Simulation summary

We ran r2SCAN+rVV10 on copper indium selenide (CuIn3Se5) (P1) and found that its magnetic moment per atom is 0.00 μB per atom.

We ran r2SCAN on CaCuP (P63/mmc) and found that its magnetic moment per atom is 0.00 μB per atom.

When Zn16Al16O15N16S (Cm) is calculated with r2SCANh, the magnetic moment per atom is 0.00 μB per atom.

When β-Ba2TiO4 is calculated with HSE06, the magnetic moment per atom is 0.00 μB per atom.

When potassium copper telluride (KCuTe2) (P21/c) is calculated with r2SCAN+rVV10, the magnetic moment per atom is 0.00 μB per atom.

We ran r2SCAN+rVV10 on Pb3O2Br2 (C2/m) and found that its magnetic moment per atom is 0.00 μB per atom.

We ran r2SCAN on Mg2Mn3O8 (C2/m) and found that its magnetic moment per atom is 0.00 μB per atom.

We ran r2SCAN on CaAl2As2O7 (R-3c) and found that its magnetic moment per atom is 0.00 μB per atom.

We ran r2SCAN+rVV10 on intermetallic La2Ni7Al3 (P2/m) and found that its magnetic moment per atom is 0.00 μB per atom.

When nickel palladium germanide (NiPdGe2) (P21/m) is calculated with r2SCAN, the magnetic moment per atom is 0.00 μB per atom.

We ran r2SCAN+rVV10 on Gd2C (R-3m) and found that its magnetic moment per atom is 5.18 μB per atom. In experiments on it, the saturation moment per atom is 5.2 μB (anti-CdCl2-type layered rhombohedral, single crystal, 2 K, vibrating sample magnetometry).

We ran HSE06+D3 on Mg2SbN3 (Cmcm) and found that its magnetic moment per atom is 0.00 μB per atom.